Calculated properties

[r2SCAN+rVV10] Zr2S3Se (Pm): crystal density = 4.193 g/cm3, mean NN distance = 2.582 Å, lattice parameter along the a axis = 5.968 Å, b-axis length = 3.702 Å, c-axis lattice parameter = 6.410 Å, ∠(a, c) of the conventional cell = 90.10 degrees
[hybrid DFT (HSE06)] SnIn4O8 (C2/m), -1.6% uniaxial deformation along [001]: calculated band gap = 2.74 eV
[DFT (r2SCAN)] CoCr3 (Pmmm): DOS within ~0.2 eV of EF = 1.008 states/eV per atom, mean Fermi velocity ⟨vF⟩ = 3.308 10⁵ m/s
[PET-OMat-S+D3(BJ) (machine-learned potential)] MgZn4S3Te2 (Imm2): Hill-averaged shear modulus GH = 22.58 GPa, E_VRH = 60.05 GPa, Poisson's ratio (Hill) = 0.330, longitudinal sound speed in the polycrystalline material = 4.436 km/s, transverse acoustic velocity vT in polycrystalline form = 2.234 km/s, θD from elastic constants = 260.8 K
[DFT (r2SCAN)] SnHgK2Se4 (I-42m), (001) biaxial strain, ε = +1.5% (remark: without LO-TO splitting): highest Γ-point phonon frequency = 237 cm⁻¹
[DFT (LDA)] InGaS2 (R3m): bulk modulus K = 38 GPa
[AK13] K2NiF4-type rubidium tetrafluorozincate: calculated band gap = 6.51 eV
[r2SCAN+SOC] VTa2CN2 (Pm): atomic volume = 10.9 Å³ per atom
[hybrid DFT (HSE06)] CrHgF6 (R-3) (remark: without LO-TO splitting): highest Γ-point phonon frequency = 640 cm⁻¹
[HISS] NaCl-type indium monotelluride, -3% uniaxial deformation along [111]: DOS within ~0.2 eV of EF = 0.428 states/eV per atom, mean Fermi velocity ⟨vF⟩ = 10.31 10⁵ m/s, strain-induced change in total energy = 3.329 meV atom⁻¹, σ_uniaxial (tensile > 0) = -0.832 GPa
[DFT (r2SCAN)] CdCu2SiS4 (Pmn21) (remark: without LO-TO splitting): highest Γ-point phonon frequency = 518 cm⁻¹
[SevenNet-l3i5 (machine-learned potential)] Al3WHf2 (R-3m): atomic volume = 17.5 Å³ per atom
[PET-OMAD-S (machine-learned potential)] Ga3AlP2Sb2 (R3m), +1.2% uniaxial strain along [11-20]: atomic volume = 24.4 Å³ per atom
[r2SCAN+D3(BJ)] CuSiSO2 (Pmc21): DOS within ~0.4 eV of EF = 0.227 states/eV per atom, electron spin polarization in an energy window around EF = -56.25 %, Hill-averaged shear modulus GH = 21.36 GPa, E_VRH = 54.03 GPa, highest zone-center phonon frequency of the computed cell = 959.7 cm⁻¹, maximum spin magnetic moment on a single atom = 0.273 Bohr magnetons
[DFT (r2SCAN)] SrZn2F6 (C2/m), +2.4% biaxial strain in the (001) plane: calculated Eg (direct) = 5.416 eV
[hybrid DFT (HSE06)] Ga2BiLaO6 (Imm2), with the lattice vectors of LaBiAl2O6: calculated band gap = 4.07 eV
[HISS] Al3Cu4Hf (P4/mmm): DOS within ~0.2 eV of EF = 0.230 states/eV per atom
[PET-OMat-S (machine-learned potential)] TaCoCuAl (Pmm2): Hill-averaged shear modulus GH = 36.11 GPa, E_VRH = 100.7 GPa, Poisson's ratio (Hill) = 0.394, longitudinal sound speed in the polycrystalline material = 4.557 km/s, transverse acoustic velocity vT in polycrystalline form = 1.908 km/s, θD from elastic constants = 267.7 K
[PET-OMat-S (machine-learned potential)] VSi5C6 (P3m1): elastic stiffness c44 = 90.11 GPa, Poisson's ratio (Hill) = 0.234, longitudinal sound speed in the polycrystalline material = 10.59 km/s, transverse acoustic velocity vT in polycrystalline form = 6.238 km/s, θD from elastic constants = 934.4 K
[rev-vdW-DF2] Pd3ScMg2 (P4/mmm): heat of formation = -0.79 eV/atom
[MN12-SX] BaMoO4 (barium molybdate) (Cmcm): calculated band gap = 5.71 eV [observed: BaMoO4 (I41/a): optical gap 4.43 eV (at an unstated temperature, by optical absorption, on a single crystal)]
[DFT-PBEsol] K6O2S (P-31m), at 1.5 gigapascals (remark: without LO-TO splitting): highest Γ-point phonon frequency = 318 cm⁻¹
[DFT-PBEsol] LiNaRb2Te2 (P-4m2): elastic stiffness c33 = 26.89 GPa, elastic stiffness c44 = 8.04 GPa, Poisson's ratio (Hill) = 0.282, longitudinal sound speed in the polycrystalline material = 2.894 km/s, transverse acoustic velocity vT in polycrystalline form = 1.594 km/s, θD from elastic constants = 163.2 K
[DFT (r2SCAN)] CuNiMg4 (I422): crystal density = 3.521 g/cm3, mean NN distance = 2.649 Å, lattice parameter along the a axis = 6.316 Å, c-axis lattice parameter = 5.189 Å, mean bond length between the Ni site and its 10 nearest neighbours = 2.660 Å